DFT results

* CoAu₃Sn₄ [P3̄m1]: r2SCAN lattice constant a 4.180 Å, lattice constant c 11.11 Å, density 11.11 g/cm³, mean distance to the nearest neighbour 2.694 Å
* Pd5AuCu8 [Amm2], at 5 GPa: r2SCAN lattice constant a 4.002 Å, lattice constant b 4.005 Å, lattice constant c 22.40 Å, density 11.45 g/cm³, mean distance to the nearest neighbour 2.492 Å, shortest distance from Cu to its first shell of neighbours 2.423 Å
* Ti₂Ta₂CoAl₇ [Imm2]: r2SCAN lattice constant a 3.929 Å, lattice constant b 3.931 Å, lattice constant c 23.80 Å, density 6.374 g/cm³, mean distance to the nearest neighbour 2.714 Å
* Cd₄SnS₅ [R3̄m]: r2SCAN lattice constant a 3.913 Å, lattice constant c 47.86 Å, density 5.720 g/cm³, mean distance to the nearest neighbour 2.752 Å
* Ba₂CoB₂O₆ [R3̄m], +1.2% biaxial strain in the (0001) plane: r2SCAN lattice constant a 5.430 Å, lattice constant c 16.24 Å, density 5.420 g/cm³, mean distance to the nearest neighbour 1.711 Å, shortest distance from B to its first shell of neighbours 1.392 Å, longest distance from B to its first shell of neighbours 1.392 Å
* NbBSe [R3̄m]: r2SCAN+rVV10 lattice constant a 3.248 Å, lattice constant c 29.83 Å, density 6.681 g/cm³, mean distance to the nearest neighbour 2.299 Å
* ordered Sc₀.₂In₀.₆Al₀.₂N [Imm2]: HSE06 lattice constant a 3.429 Å, lattice constant b 3.430 Å, lattice constant c 24.00 Å, density 5.724 g/cm³, mean distance to the nearest neighbour 2.074 Å
* CrV₂MoO₆ [R3]: PBEsol lattice constant a 4.729 Å, lattice constant c 14.80 Å, density 6.009 g/cm³, mean distance to the nearest neighbour 1.945 Å
* KAgPtF6 [P312]: r2SCAN lattice constant a 6.010 Å, lattice constant c 5.024 Å, density 4.819 g/cm³, mean distance to the nearest neighbour 2.087 Å, shortest distance from K to its first shell of neighbours 2.652 Å, longest distance from K to its first shell of neighbours 2.652 Å
* C49 zirconium disilicide, at 15 GPa: r2SCAN lattice constant a 3.593 Å, lattice constant b 14.18 Å, lattice constant c 3.581 Å, density 5.367 g/cm³, mean distance to the nearest neighbour 2.509 Å, shortest distance from Zr to its first shell of neighbours 2.634 Å [experiment: ZrSi2 (Cmcm): a = 3.72, b = 14.76, c = 3.67 Å (diffraction, on the paper's own axes); ZrSi2 (orthorhombic, Cmcm) at ambient pressure: density 4880 kg/m³]
* Co₅Al₇ [Amm2]: PBEsol lattice constant a 3.584 Å, lattice constant b 5.332 Å, lattice constant c 15.68 Å, density 5.359 g/cm³, mean distance to the nearest neighbour 2.425 Å, shortest distance from Al to its first shell of neighbours 2.349 Å
* ordered Ga₀.₅Al₀.₅Sb [P4̄m2], P-4m2 order with 67% unlike pairs: HSE06 lattice constant a 4.352 Å, lattice constant c 18.46 Å, density 4.847 g/cm³, mean distance to the nearest neighbour 2.664 Å
* FeNi₉Zn₂ [P4/mmm], -2% biaxial strain in the (001) plane: PBEsol lattice constant a 3.437 Å, lattice constant c 10.76 Å, density 9.335 g/cm³, mean distance to the nearest neighbour 2.430 Å, shortest distance from Ni to its first shell of neighbours 2.430 Å, longest distance from Ni to its first shell of neighbours 2.518 Å
* CsAgBr₂ [P4/nmm]: PBEsol lattice constant a 5.198 Å, lattice constant c 10.13 Å, density 4.860 g/cm³, mean distance to the nearest neighbour 2.889 Å
* C₄S₆ [P2₁/c], -1% biaxial strain in the (010) plane: HSE06+D3 lattice constant a 5.911 Å, lattice constant b 6.790 Å, lattice constant c 10.65 Å, density 1.955 g/cm³, mean distance to the nearest neighbour 1.615 Å, shortest distance from S to its first shell of neighbours 1.640 Å [experiment: C4S6 (P21/c): a = 5.805 Å (293 K, X-ray diffraction, on the paper's own axes)]
* Ge₆TeSe₃S₂ [P1]: PBEsol lattice constant a 6.778 Å, lattice constant b 6.805 Å, lattice constant c 6.841 Å, density 5.466 g/cm³, mean distance to the nearest neighbour 2.574 Å, shortest distance from Ge to its first shell of neighbours 2.479 Å